Computed values

Task: estimate the r²SCAN result for Y$_3$BCF [P$\bar{3}$m1] (remark: the magnetic order is undecided).
Answer: net moment 0.08 μB/atom

Q: What does r²SCAN give for Ho$_5$O$_7$Cl [R$\bar{3}$m]?
A: The electronic permittivity is 3.91.

Task: estimate the r²SCAN result for NaCdF$_3$ [Cmcm].
Answer: calculated least direct gap 4.53 eV

Task: estimate the r2SCAN+rVV10 result for LiInGeTe4 [I-4].
Answer: net moment 0.00 μB/atom

Task: estimate the r²SCAN result for MgSb2O6 [P-31m].
Answer: mean electron mass 0.34 m_e

Q: What does r2SCAN, for the best-conducting or the mean polarisation give for CsCu$_2$Se$_2$ [Pmm2] (wavelength: 633, thickness: 10)?
A: The energy of the lowest plasmon for the best-conducting or the mean polarisation is 1.94 eV.

Task: estimate the r²SCAN result for Sr$_3$Pd$_2$ [P4/mbm].
Answer: share of sunlight that a flat surface absorbs 46 %, plasmonic quality −ε1/ε2 at 633 nm 0.25, reflectance at 633 nm 50 %, transmittance of daylight through a film 10 nm thick 36 %, contrast of the reflectance between polarisations at 633 nm 16 points and ratio of the second-greatest to the greatest of the three principal plasma energies 0.82

Q: What does r²SCAN give for Rb$_2$CdCr$_2$O$_8$·2H$_2$O [P$\bar{1}$]?
A: The electronic permittivity by r2SCAN is 2.94.

Q: What does r2SCAN+rVV10 give for C40 NbSi$_2$ [P6$_2$22]?
A: The energy of formation is -0.56 eV/atom.
As measured, it has a formation enthalpy of -161 kJ/mol (give or take 0.017, at 298 K).

Task: estimate the r²SCAN result for Ag$_3$HgAsO$_4$ [P1].
Answer: net moment 0.00 μB/atom

Task: estimate the r²SCAN result for Rb$_3$NbO$_4$ [Pmn2$_1$].
Answer: static permittivity 5.4

Task: estimate the r²SCAN result for LaP [P6$_3$/mmc].
Answer: net moment 0.00 μB/atom

Task: estimate the r2SCAN+rVV10 result for Li$_2$SnTe$_2$ [P$\bar{3}$m1].
Answer: lowest optical vibration at Γ 25 cm⁻¹ and highest vibration at Γ, with the longitudinal shift 347 cm⁻¹

Task: estimate the r²SCAN result for NaLiBr2 [Pmc21].
Answer: density 2.66 g/cm³, energy above competing phases 53 meV/atom and cohesive energy 3.05 eV/atom

Task: estimate the r²SCAN result for TiO(SeO4) [Pnma].
Answer: energy of formation -1.73 eV/atom

Task: estimate the r²SCAN result for BaTeO3 [Ama2].
Answer: holes' distance to the next band at their edge 0.26 eV, electrons' least distance to the next band, among the states near their edge 0.93 eV, holes' least distance to the next band, among the states near their edge 0.00 eV, distance from the electrons' edge to the other spin's 0.00 eV, distance from the holes' edge to the other spin's 0.00 eV and mean mass of the heavier carrier 1.53 mₑ